Computed values

| compound | symmetry | system | lab value | functional | remark | result |
|---|---|---|---|---|---|---|
| InPd2Zr | - | film, in (110) orientation,, ≈7-Å-thick layer | - | DFT-LDA | - | work function 4.2 eV |
| GeS2 | P42/nmc | - | GeS2 (I-42d): volume = 22.88 Å³/atom (diffraction) | rev-vdW-DF2 | - | volume per atom 22 Å^3/atom |
| InBNP | Cm, no. 8 | (0 1 0) surface plane, 4.5 Å thick film | - | DFT (PBEsol) | doubtful: the cells may differ in a second way, such as a distortion that only some of them made, so their differences needn't come from the stated change | surface energy γ 0.4 J m⁻² |
| In2GaAl3As6 | P31m | - | - | GW (G0W0 from PBE) | - | theoretical largest energy gap near the Fermi level 1.376 eV; theoretical HOMO-LUMO energy gap ΔEHL 1.376 eV |
| Ru3Ni5Si12 | C222, no. 21 | - | - | WC | - | density of electronic states g(E) within roughly 0.4 eV on either side of the Fermi level 0.481 states/eV per atom |
| Pd4BaB | Pnma, no. 62 | - | - | r2SCAN meta-GGA | - | theoretical band gap 0.0 eV |
| alpha-SnS | Pnma | Nb substituting for Sn, 1 in 16 | undoped SnS (orthorhombic, Pnma): band gap = 1.1 eV (approximate) | HSE06 hybrid DFT | - | theoretical largest energy gap near the Fermi level 0.487 eV; theoretical HOMO-LUMO energy gap ΔEHL 0.487 eV; net magnetic moment of the simulation cell (spin only) 3 Bohr magnetons; largest local spin magnetic moment μ_spin 1.800 Bohr magnetons |
| Al5PdY3 | P31m, no. 157 | neutral Y-on-Al antisite (Y_Al) (9-fold site), 27-atom simulation cell, with respect to the elemental phases | - | DFT (PBEsol) | - | defect formation energy 2.9 eV |
| GaNi6Ta | P-6m2, no. 187 | neutral vacant Ni site (Va_Ni) (site 2 of 2), 24-atom simulation cell, with respect to the elemental phases | - | SOGGA | doubtful: it includes the strain energy of another functional's geometry | defect formation energy 1.9 eV |
| RbAlSbH | R3m | - | - | DFT (PBEsol) | - | GH 17.00 GPa; VRH Young's modulus 42.28 GPa; elastic modulus C11 62.58 GPa; elastic modulus C12 23.66 GPa; elastic modulus C13 10.31 GPa |
| CdHgTe2 | P21/c | - | - | rVV10 | - | length of lattice vector a 6.314 angstrom; b 6.535 angstrom; unit-cell parameter c 14.67 angstrom |
| Mo2Nb2C3 | C2/m, no. 12 | Sc substitutional on Nb (Sc_Nb), 1 of 8 replaced | - | DFT (PBEsol) | - | ΔE_sub -0.8 eV |